[HSE06@PBE] Na2BrF (P4/mmm), (110) surface, 14.0 Å film: computed E_gap = 5.95 eV
[PET-OMat-S (machine-learned potential)] TiWGe (P-62m, #189): lowest zone-center optical phonon frequency (negative if imaginary) = 98.33 cm-1
[HSE06@PBE] (101) rutile GeO2 surface, slab thickness = 9.7 Å: electron affinity χ = 5.52 eV
[PBEsol] Ba2FeTaO6 (P4/mmm, #123), substitutional nitrogen impurity at the oxygen site (next to 1 Fe and 1 Ta), dopant: N, 16.7%: a-axis lattice constant = 4.037 Å, c = 7.914 Å, doped-site bond distance d_avg, averaged over the 2 nearest neighbours = 1.907 Å, relative change in mean atomic volume = -2.806 %
[PBEsol] fluorite-type Al2Cu (Fm-3m), neutral C interstitial, 24-atom cell: largest atomic shift in the host crystal = 0.358 Å
[PBEsol] FeSb2 (Pnnm), (001) surface, 4.7 Å film (remark: doubtful): surface formation energy = 1.12 J m⁻²
[PBE] (10-10) InSn surface (P6_3/mmc, #194), slab thickness = 12.0 Å: surface formation energy = 0.27 J m⁻²
[PBEsol] (100) rutile IrO2 surface, slab thickness = 4.5 Å: surface formation energy = 2.12 J m⁻²
[HSE06@PBE] (0001) beta-Ge3N4 surface (P6_3/m, #176), slab thickness = 6.2 Å: computed E_gap = 2.19 eV
[HSE06@PBE] (100) LaSi2NbO8 surface (I-4m2, #119), slab thickness = 6.9 Å: ionization potential = 8.36 eV
[PW91] tetragonal PbTiO3, neutral oxygen monovacancy (next to 1 Ti), 30-atom simulation cell: computed largest energy gap near the Fermi level = 1.331 eV, computed highest occupied to lowest unoccupied eigenvalue gap = 0.124 eV
[PBEsol] 1T-TiSe2, neutral lithium interstitial, -3.6% biaxial strain in the (0001) plane, 27-atom supercell: mean density of states in a window of roughly ±0.4 eV centred on E_F = 0.366 states/eV per atom
[HSE06@PBE] orthorhombic TlI, two-dimensional crystal, 1-layer: ionization potential = 5.69 eV; vs observed: TlI (Cmcm): ionisation energy = 5.6 eV (photoelectric emission)
[r²SCAN] RbAuCl3 (C2/m, #12): ⟨d_NN⟩ for Cl = 2.317 Å
[optB88-vdW] GaP: V/N = 21.3 A^3/atom; vs observed: volume = 20.24 Å³/atom (diffraction)
[HSE06@PBE] ordered GaTe0.5Se0.5 (R3m, #160): computed largest energy gap near the Fermi level = 0.769 eV, computed highest occupied to lowest unoccupied eigenvalue gap = 0.769 eV; vs observed: GaTe0.5Se0.5 (alloy, monoclinic, C2/m): band gap = 1.8 eV (nanostructure, photoluminescence)
[PBE] Ti3Ta3Al2C4 (P-3m1, #164), substitutional gallium impurity at the aluminum site, dopant: Ga, 25%: mean density of states in a window of roughly ±0.4 eV centred on E_F = 0.294 states/eV per atom
[PBEsol] (010) Ti2N2O surface (Cmc2_1, #36), slab thickness = 6.0 Å: computed lowest direct band-gap energy E_dir = 2.193 eV
[MS2] (100) LaSbTe surface (P4/nmm, #129), slab thickness = 8.7 Å (remark: doubtful: it includes the strain energy of another functional's geometry): surface formation energy = 0.79 J m⁻²
[HSE06@PBE] Cs2CdHgCl6 (Fm-3m): computed E_gap = 1.67 eV
[PBE] InAlPBi (Cm, #8): G_H = 24.05 GPa, modulus of elasticity (Hill average) = 61.50 GPa, VRH Poisson's ratio = 0.279, longitudinal sound velocity v_l (polycrystalline) = 3.828 km/s, transverse sound velocity v_t of the polycrystalline aggregate = 2.121 km/s, elastic Debye temperature θ_D = 227.3 K
[PBEsol] MgHgZnS3 (P3m1, #156): a-axis lattice constant = 3.971 Å, c = 9.828 Å, D_calc = 4.782 g/cm^3, mean nearest-neighbour (NN) spacing = 2.403 Å, minimum distance between any two atoms = 2.320 Å
[PBE] (100) Fe3Co2Pt surface (P2/m, #10), slab thickness = 12.6 Å: E_vac − E_F = 4.87 eV
[AM05] anatase TiO2 (I4_1/amd, #141), substitutional vanadium impurity at the titanium site, 10% V doping, +0.75% biaxial strain in the (001) plane: total spin moment m_s of the cell = 0.965 μ_B, largest local spin magnetic moment μ_spin = 0.604 μ_B
[PBEsol] monoclinic NbTe2 (C2/m), neutral Nb vacancy (site 1 of 2), 27-atom cell: mean outward NN displacement Δr around the defect = -0.005 Å, largest atomic shift in the host crystal = 0.060 Å
[revTPSS] Ta3CN2 (R32): mean density of states in a window of roughly ±0.4 eV centred on E_F = 0.435 states/eV per atom
[PET-OMat-S (machine-learned potential)] ordered CdSe0.5Te0.5 (P3m1, #156): V/N = 33.1 A^3/atom
[r²SCAN+D3(BJ)] ordered SnSe0.5S1.5 (P-3m1, #164), two-dimensional crystal, 2 monolayers: ionization potential = 6.77 eV
[r²SCAN] In3Al5N8 (Pm), neutral N vacancy (site 3 of 8), 32-atom cell: total spin moment m_s of the cell = 0.904 μ_B, largest local spin magnetic moment μ_spin = 0.043 μ_B
[SevenNet-l3i5 (machine-learned potential)] B2 MgY, substitutional silver impurity at the yttrium site, 1 of 16 replaced: ΔE_sub = 0.21 eV
[PET-OMat-S (machine-learned potential)] Ba5Si3 (P4/ncc), neutral N interstitial, 32-atom cell, Si-rich: formation energy = -0.96 eV
[PBE] anti-bixbyite Mg3P2, substitutional arsenic impurity at the phosphorus site (site 2 of 2), 1 of 16 replaced: ΔE_sub = 0.17 eV